Calculated properties

1. IrGeP (Pmn21), temperature: 300: HSE06 lattice thermal conductivity along c at 300 K by the Boltzmann equation in HSE06 36.57 W/(m K)
2. BiThSb (I4/mmm, No. 139): r2SCAN+rVV10, from the Fermi surface mean plasma frequency 4.45 eV
3. Zn4Pt (Cm, No. 8), (010) surface plane: r2SCAN surface energy 1.15 J/m2
4. PdTb2BaO5 (Pnma, No. 62): r2SCAN (remark: 4f moments left out) magnetic moment 0.00 μB/atom
5. Sc8Hf3TaN12 (C2/m): r2SCAN density 7.62 g/cm³, energy above competing phases 26 meV/atom, cohesive energy 6.96 eV/atom, states at Fermi level 0.22 per eV per atom
6. CuCoVO5H (P2_12_12_1, No. 19): r2SCAN magnetic moment 0.22 μB/atom
7. TaFeCa2O6 (R3, No. 146), element: Fe: PBEsol+U+V (U and V by linear response) largest moment of an atom by PBEsol+U+V 3.92 μB
8. Al2MgGeN4 (Pmn2_1, No. 31): r2SCAN hydrostatic piezoelectric coefficient 0.5 pC/N, least principal strain coefficient in a field along the polar axis -2.6 pC/N, largest piezoelectric shear coefficient 6.5 pC/N, largest coupling of a shear thickness vibration 6.4 %
9. diphosphorus trisulfide (Pnn2, No. 34), (010) surface plane: r2SCAN+rVV10 surface energy 0.14 J/m2
10. magnesium bismuthide (I-42d, No. 122): r2SCAN shear modulus 19 GPa, Young's modulus 48 GPa [measured: Mg3Bi2 (P-3m1): shear modulus 13.4 GPa (resonant ultrasound spectroscopy), Young's modulus 36 GPa (by resonant ultrasound spectroscopy)]
11. Zn4SbPI2 (I-42m, No. 121), temperature: 900, bands: hse06, carriers: electrons, doping: 19: perturbation theory (r2SCAN) electronic permittivity, as AMSET was given it 7.3
12. ZnIn2SnAs4 (I-4), (102) surface: r2SCAN+rVV10 surface energy 0.75 J/m2